Calculated properties

When tetragonal Ru4Pd4Ni [#139] is calculated with DFT (r2SCAN), the lattice constant a is 8.154 Å, the lattice constant c is 3.773 Å, the density is 11.77 g/cm³, the mean distance to the nearest neighbour is 2.614 Å, the shortest distance from Ni to its first shell of neighbours is 2.680 Å and the longest distance from Ni to its first shell of neighbours is 2.812 Å. When YSc6InN8 [C2/m] is calculated with DFT (r2SCAN), the lattice constant a is 10.26 Å, the lattice constant b is 4.597 Å, the lattice constant c is 9.135 Å, the density is 5.042 g/cm³, the mean distance to the nearest neighbour is 2.248 Å and the β of the conventional cell is 116.5 °. We ran DFT (r2SCAN) on trigonal Nb3CrAl2C2 [#156] and found that its lattice constant a is 3.053 Å, its lattice constant c is 13.55 Å, its density is 6.204 g/cm³ and its mean distance to the nearest neighbour is 2.278 Å. Experimentally, unstrained CuAs2O4 (trippkeite, P42/mbc) has a = 8.57 Å (X-ray powder diffraction) and a density of 4.49 g/cm³ (single crystal). When tetragonal CuAs2O4 [#135] (under biaxial strain of +1.5% in the (110) plane) is calculated with r2SCAN+D3(BJ), the lattice constant a is 8.581 Å, the lattice constant c is 5.617 Å, the density is 4.456 g/cm³, the mean distance to the nearest neighbour is 1.814 Å, the shortest distance from As to its first shell of neighbours is 1.770 Å and the longest distance from As to its first shell of neighbours is 1.834 Å. We ran DFT (r2SCAN) on orthorhombic InSnBi [#62] and found that its lattice constant a is 9.673 Å, its lattice constant b is 3.271 Å, its lattice constant c is 11.14 Å, its density is 8.336 g/cm³ and its mean distance to the nearest neighbour is 3.184 Å. We ran hybrid DFT (HSE06) on orthorhombic Sr2TaNO3 [#71] (under 2 GPa) and found that its lattice constant a is 3.987 Å, its lattice constant b is 4.037 Å, its lattice constant c is 12.59 Å, its density is 6.856 g/cm³, its mean distance to the nearest neighbour is 2.133 Å and its shortest distance from Sr to its first shell of neighbours is 2.442 Å. We ran HSE06+D3 on NOCl [Pnma] (at 4 GPa) and found that its lattice constant a is 4.902 Å, its lattice constant b is 3.443 Å, its lattice constant c is 11.00 Å, its density is 2.342 g/cm³, its mean distance to the nearest neighbour is 1.544 Å and its shortest distance from O to its first shell of neighbours is 1.114 Å. When trigonal BaSr2Ti3O9 [#164] is calculated with DFT (r2SCAN), the lattice constant a is 5.577 Å, the lattice constant c is 6.824 Å, the density is 5.421 g/cm³, the mean distance to the nearest neighbour is 2.129 Å, the shortest distance from Ba to its first shell of neighbours is 2.789 Å and the longest distance from Ba to its first shell of neighbours is 2.814 Å. We ran DFT (r2SCAN) on hexagonal TiVInC [#186] and found that its lattice constant a is 3.073 Å, its lattice constant c is 13.80 Å, its density is 6.639 g/cm³ and its mean distance to the nearest neighbour is 2.278 Å. Experiment gives NiRe2O8 (P-3) a = 5.67 Å (powder, X-ray diffraction). When trigonal NiRe2O8 [#147] (all spins aligned parallel) is calculated with rev-vdW-DF2, the lattice constant a is 5.682 Å, the lattice constant c is 6.079 Å, the density is 5.462 g/cm³ and the mean distance to the nearest neighbour is 1.772 Å. We ran DFT (r2SCAN) on tetragonal Ga5P2AsSb2 [#119] (under biaxial strain of -3% in the (001) plane) and found that its lattice constant a is 3.956 Å, its lattice constant c is 29.55 Å, its density is 5.235 g/cm³, its mean distance to the nearest neighbour is 2.446 Å, its shortest distance from Sb to its first shell of neighbours is 2.569 Å and its longest distance from Sb to its first shell of neighbours is 2.578 Å. When Pt3In2 (P63/mmc) is measured, a = 5.576, c = 13.692 Å (hexagonal Pt3Tl2 type, 300 K, x-ray powder diffraction). When hexagonal Pt3In2 [#194] is calculated with DFT (r2SCAN), the lattice constant a is 5.616 Å, the lattice constant c is 13.86 Å, the density is 14.30 g/cm³, the mean distance to the nearest neighbour is 2.751 Å, the shortest distance from Pt to its first shell of neighbours is 2.735 Å and the longest distance from Pt to its first shell of neighbours is 2.983 Å. When orthorhombic BaPdF5 [#71] (under biaxial strain of +0.5% in the (001) plane) is calculated with DFT (r2SCAN), the lattice constant a is 4.412 Å, the lattice constant b is 6.748 Å, the lattice constant c is 8.926 Å, the density is 4.233 g/cm³, the mean distance to the nearest neighbour is 2.068 Å and the shortest distance from Ba to its first shell of neighbours is 2.527 Å. When tetragonal TiNb2Si2 [#127] is calculated with DFT (r2SCAN), the lattice constant a is 6.668 Å, the lattice constant c is 3.493 Å, the density is 6.199 g/cm³ and the mean distance to the nearest neighbour is 2.514 Å. When monoclinic IrRhSi2 [#11] (under biaxial strain of +1% in the (010) plane) is calculated with DFT (r2SCAN), the lattice constant a is 5.614 Å, the lattice constant b is 3.111 Å, the lattice constant c is 6.405 Å, the density is 10.43 g/cm³, the mean distance to the nearest neighbour is 2.413 Å and the shortest distance from Ir to its first shell of neighbours is 2.420 Å. When orthorhombic BaSrAu3 [#38] is calculated with DFT (r2SCAN), the lattice constant a is 4.696 Å, the lattice constant b is 4.217 Å, the lattice constant c is 29.40 Å, the density is 9.308 g/cm³, the mean distance to the nearest neighbour is 3.016 Å and the shortest distance from Au to its first shell of neighbours is 2.715 Å. When PdNi5Te6Se2 [R3m] is calculated with DFT (r2SCAN), the lattice constant a is 7.429 Å, the lattice constant c is 18.60 Å, the density is 7.416 g/cm³, the mean distance to the nearest neighbour is 2.465 Å, the shortest distance from Ni to its first shell of neighbours is 2.342 Å and the longest distance from Ni to its first shell of neighbours is 2.591 Å. We ran DFT (r2SCAN) on orthorhombic Ru2PdNi3GeSi2 [#40] (under 1.5 GPa) and found that its lattice constant a is 7.425 Å, its lattice constant b is 10.08 Å, its lattice constant c is 5.907 Å, its density is 9.213 g/cm³, its mean distance to the nearest neighbour is 2.330 Å and its shortest distance from Pd to its first shell of neighbours is 2.523 Å. When Sc6Mn3AlGa2C3 [C2/m] (-0.8% uniaxial strain along [100]) is calculated with DFT (r2SCAN), the lattice constant a is 9.695 Å, the lattice constant b is 6.433 Å, the lattice constant c is 7.401 Å, the density is 4.666 g/cm³, the mean distance to the nearest neighbour is 2.220 Å and the shortest distance from C to its first shell of neighbours is 1.838 Å. We ran DFT (r2SCAN) on rhombohedral Sc2InB2N5 [#160] (under 1.5 GPa) and found that its lattice constant a is 2.843 Å, its lattice constant c is 49.82 Å, its density is 4.235 g/cm³ and its mean distance to the nearest neighbour is 1.938 Å. We ran HSE06+D3 on rhombohedral La2SnI2 [#166] and found that its lattice constant a is 4.629 Å, its lattice constant c is 32.95 Å, its density is 5.300 g/cm³ and its mean distance to the nearest neighbour is 3.253 Å. We ran HSE06+D3 on LiO2Br [P42/ncm] and found that its lattice constant a is 4.841 Å, its lattice constant c is 9.775 Å, its density is 3.446 g/cm³, its mean distance to the nearest neighbour is 1.791 Å, its shortest distance from Li to its first shell of neighbours is 1.975 Å and its longest distance from Li to its first shell of neighbours is 1.975 Å. When orthorhombic SnSi3O8 [#71] (-1.5% [100] uniaxial strain) is calculated with DFT (r2SCAN), the lattice constant a is 5.561 Å, the lattice constant b is 6.075 Å, the lattice constant c is 6.272 Å, the density is 5.188 g/cm³, the mean distance to the nearest neighbour is 1.787 Å and the shortest distance from Si to its first shell of neighbours is 1.746 Å. When monoclinic In3PAsSb [#6] (-3.6% [100] uniaxial strain) is calculated with DFT (r2SCAN), the lattice constant a is 7.319 Å, the lattice constant b is 4.442 Å, the lattice constant c is 10.77 Å, the density is 5.426 g/cm³, the mean distance to the nearest neighbour is 2.615 Å and the shortest distance from Sb to its first shell of neighbours is 2.762 Å.